Q: What does DFT (PBEsol) give for a sheet of ZrPbPBr (+0.8% biaxial strain in its plane)?
A: The near-Fermi-level density of states (DOS, window half-width ≈ 0.2 eV) is 0.405 states/eV per atom, the E(ε) − E(0) is 0.719 meV atom⁻¹ and the average in-plane stress (tensile positive) is 0.679 N/m.

Q: What does DFT-LDA give for ordered Sn₀.₂Si₀.₈C (space group P3m1) ((0001) biaxial strain, ε = +1.6%) (remark: without LO-TO splitting)?
A: The highest-frequency Γ mode without LO–TO splitting is 917 cm-1.

Q: What does DFT (PBE) give for CsAuAgCl3 (space group Ama2) (+1.2% biaxial strain in the (001) plane)?
A: The theoretical energy gap is 2.0 eV.

Q: What does DFT (PBE) give for FeCo2Ni4Au (space group Pmm2) (-1% biaxial strain in the (100) plane)?
A: The near-Fermi-level density of states (DOS, window half-width ≈ 0.2 eV) is 0.994 states/eV per atom, the spin polarisation near the Fermi level is -68.60 % and the largest atomic spin magnetic moment is 2.655 μB.

Q: What does DFT (PBEsol) give for ScInGa₂O₆ (space group R3) ((0001) biaxial strain, ε = -1.5%)?
A: The electron effective mass is 0.31 m_e.

Q: What does PET-OMAD-S (machine-learned potential) give for ordered W₀.₇₅Mo₀.₂₅O₃ (space group I4mm)?
A: The mean atomic volume is 14 Å^3/atom.

Task: estimate the DFT (PBEsol) result for TaWMo2 (space group P2/m) (+2% biaxial strain in the (001) plane).
Answer: near-Fermi-level density of states (DOS, window half-width ≈ 0.2 eV) 0.434 states/eV per atom and average electron speed at the Fermi level 7.001 10⁵ m/s

Task: estimate the DFT (PBEsol) result for Ag₅InSnSb (space group Pmm2) ((001) in-plane biaxial strain of +3%, no out-of-plane cell relaxation).
Answer: near-Fermi-level density of states (DOS, window half-width ≈ 0.2 eV) 0.314 states/eV per atom and mean biaxial stress (tension positive) 4.729 GPa

Task: estimate the DFT (PBE) result for BaPtGe (space group P-6m2) (remark: doubtful).
Answer: average electron speed at the Fermi level 3.503 10⁵ m/s

Q: What does HSE06@PBE give for InGaBN₃ (space group Cm)?
A: The theoretical min. direct gap is 2.421 eV.

Task: estimate the DFT (PBEsol) result for wurtzite boron phosphide.
Answer: a 3.180 Å, unit-cell edge length c 5.275 Å, density ρ 3.004 g/cm³ and ⟨dNN⟩ 1.952 Å
As measured, BP (cubic, F-43m) has a density of 2.9 g/cm³ (298 K).

Q: What does DFT (PBE) give for dipotassium sulfide (K₂S) (space group Fm-3m)?
A: The mean atomic volume is 35 Å^3/atom.
Measurements on K2S (Fm-3m) find a volume of 33.65 Å³/atom (diffraction).

Task: estimate the PET-OMat-S (machine-learned potential) result for BaSrZr₂O₆ (space group Amm2) ((010) biaxial strain, ε = -3%).
Answer: E(ε) − E(0) 25.89 meV atom⁻¹ and mean biaxial stress (tension positive) -9.843 GPa

Task: estimate the PBE+D3(BJ) result for MoSSe (space group P3m1).
Answer: mean atomic volume 18 Å^3/atom

Q: What does SevenNet-l3i5 (machine-learned potential) give for CsAuBr₂Cl (space group Cm)?
A: The mean atomic volume is 35 Å^3/atom.

Task: estimate the HSE06@PBE result for InGaAlP₃ (space group P3m1) ((0001) biaxial strain, ε = +1%).
Answer: theoretical energy gap 1.8 eV

Task: estimate the PW91 result for SnSi₂ (space group Fm-3m) (remark: doubtful: it includes the strain energy of another functional's geometry).
Answer: relative energy vs. the I-4m2 polymorph 606.3 meV atom⁻¹

Task: estimate the SevenNet-0 (machine-learned potential) result for Al3P2As (space group P3m1).
Answer: second-order elastic constant C44 30.77 GPa, Hill-averaged Poisson ratio 0.316, theoretical Vickers hardness (Hv, empirical model) 5.289 GPa, polycrystalline longitudinal sound velocity 6.832 km/s, polycrystalline transverse sound velocity 3.546 km/s and Debye temperature (elastic) 424.0 K

Q: What does GFN1-xTB (tight binding) give for Ir7Pt (space group Cmmm) (-1.2% biaxial strain in the (010) plane)?
A: The mean atomic volume is 15 Å^3/atom.

Q: What does DFT (PBEsol) give for Pb₂BiTaO₆ (space group Amm2) ((100) biaxial strain, ε = -1.5%)?
A: The d_max from Ta to its first coordination shell is 1.921 Å and the εzz (z normal to the (100) plane) is 0.987 %.

Task: estimate the HSE06+SOC result for zinc-blende ZnO.
Answer: theoretical min. direct gap 2.299 eV
Experiment gives it a band gap of 3.27 eV (zinc blende).

Q: What does r2SCAN meta-GGA give for Ag₄NCl (space group P-6m2)?
A: The near-Fermi-level density of states (DOS, window half-width ≈ 0.2 eV) is 0.213 states/eV per atom.

Task: estimate the DFT (PBE) result for half-Heusler yttrium platinum bismuthide (remark: without LO-TO splitting).
Answer: highest-frequency Γ mode without LO–TO splitting 154 cm-1

Task: estimate the DFT-LDA result for Ga₆P₅As (space group Pmm2) ((100) biaxial strain, ε = -0.8%).
Answer: theoretical min. direct gap 1.237 eV